Simulation summary

With r²SCAN+D3(BJ), we obtain for a (110) slab of Sc-Zr-Au compound Sc5ZrAu4 [#123] (thickness t = 9.3 Å) a surface energy per unit area of 1.52 J/m2.

Calculations on MgV2O6 (magnesium vanadium oxide) [#15] with r2SCAN yield an atomic volume of 13.5 Å^3/atom. Experiment gives MgV2O6 (C2/m) a volume of 11.28 Å³/atom (diffraction).

With r²SCAN+SOC, we obtain for a (101) slab of Rh-Pt-Al compound RhPt4Al5 [#83] (thickness t = 11.3 Å) (remark: doubtful: it includes the strain energy of another functional's geometry) a surface energy per unit area of 1.63 J/m2.

With DD-RSH-CAM, we obtain for Ir substituting for Co in LiCoC4O4 [P-43m] (1 in 4) a calculated largest energy gap near the Fermi level of 7.095 eV and a calculated energy separation between the highest filled and lowest empty states of 7.095 eV.